[r²SCANh] sodalite-type Ca4Al6WO16 (I-43m, no. 217): incompressibility = 90 GPa [experiment: Ca4Al6WO16 (sodalite type): bulk modulus 59 GPa]
[HSE06+D3] jamesonite Pb4FeSb6S14 (remark: D3 may have made this false; near a switch in D3): incompressibility = 45 GPa
[r²SCANh] LiAlSi2O6 (C2/c, no. 15): incompressibility = 150 GPa [experiment: bulk modulus 123.5 GPa (spodumene, single crystal, 298 K, adiabatic)]
[r²SCAN0, Reuss's bound, as under hydrostatic pressure] rhombohedral antimony telluride: incompressibility = 16 GPa [experiment: bulk modulus 30.2 GPa (powder, high-pressure X-ray diffraction)]
[revTPSS] Mg7Si4O14(OH)2 (C2, no. 5): incompressibility = 140 GPa [experiment: Mg1.75SiH0.5O4 (alloy, hydrous wadsleyite, Imma): bulk modulus 153 GPa (single crystal, isothermal, K' fixed at 4, high-pressure X-ray diffraction)]
[vdW-DF3-opt2] beryl (Be3Al2Si6O18): incompressibility = 175 GPa [experiment: bulk modulus 170 GPa (beryl, single crystal, isothermal, single-crystal XRD compression)]
[rVV10] AgAuTe4 (silver gold telluride) (P2/c, no. 13): incompressibility = 35 GPa [experiment: bulk modulus 41.1 GPa (low-pressure monoclinic P2/c, single crystal, 300 K, high-pressure XRD)]
[GGA-PBEsol] orthorhombic beryllium silicon nitride (Pna2_1, no. 33): incompressibility = 228 GPa
[r²SCAN+D4, Reuss's bound, as under hydrostatic pressure] hcp cadmium: incompressibility = 42 GPa [experiment: bulk modulus 46.74 GPa (hexagonal close-packed)]
[vdW-DF-cx] rock-salt titanium carbide: incompressibility = 264 GPa [experiment: bulk modulus 242.2 GPa (NaCl structure, from elastic constants)]
[r²SCAN0, Reuss's bound, as under hydrostatic pressure] tetragonal CsPb2Br5: incompressibility = 12 GPa [experiment: bulk modulus 11.5 GPa (tetragonal layered, high-pressure diffraction)]
[r²SCAN+D4] hexagonal WC (P-6m2): incompressibility = 410 GPa [experiment: bulk modulus 439 GPa (hexagonal)]
[PET-MAD, Reuss's bound at 300 K, on a structure that the potential relaxed and DFT didn't] pyrite-type platinum diarsenide: incompressibility = 126 GPa [experiment: bulk modulus 220 GPa (high-pressure equation of state)]
[r²SCANh] chalcopyrite silver gallium sulfide: incompressibility = 69 GPa [experiment: bulk modulus 67 GPa (chalcopyrite)]
[rVV10] C15 Laves phase TaV2: incompressibility = 199 GPa [experiment: bulk modulus 200 GPa (C15, at low temperatures)]
[RPBE, Reuss's bound, as under hydrostatic pressure] scheelite zirconium germanate: incompressibility = 178 GPa [experiment: bulk modulus 238 GPa (high-pressure angle-dispersive powder X-ray diffraction)]
[MS2] V (Im-3m): incompressibility = 196 GPa [experiment: bulk modulus 158 GPa]
[r²SCAN] dimorphite (tetraarsenic trisulfide): incompressibility = 6 GPa [experiment: bulk modulus 17 GPa (dimorphite, static compression)]
[r²SCANh] cubic perovskite potassium nickel trifluoride: incompressibility = 91 GPa [experiment: bulk modulus 85.1 GPa (adiabatic)]
[revTPSS] rock-salt TaC (Fm-3m): incompressibility = 341 GPa [experiment: bulk modulus 283 GPa (rock salt, single crystal, from measured single-crystal elastic constants)]
[RPA] zinc-blende indium arsenide (F-43m, no. 216), lattice parameters and atomic positions from r2SCAN+rVV10: incompressibility = 60 GPa [experiment: bulk modulus 60 GPa (zincblende)]
[optB86b-vdW] GdAl2 (Fd-3m): incompressibility = 78 GPa [experiment: bulk modulus 78 GPa]
[PBE0, Reuss's bound, as under hydrostatic pressure] reedmergnerite (NaSi3BO8): incompressibility = 66 GPa [experiment: bulk modulus 69 GPa (reedmergnerite, single crystal, high-pressure X-ray diffraction)]
[GGA-PBEsol] rock-salt barium oxide (Fm-3m, no. 225): incompressibility = 78 GPa [experiment: bulk modulus 70.7 GPa (298 K, adiabatic)]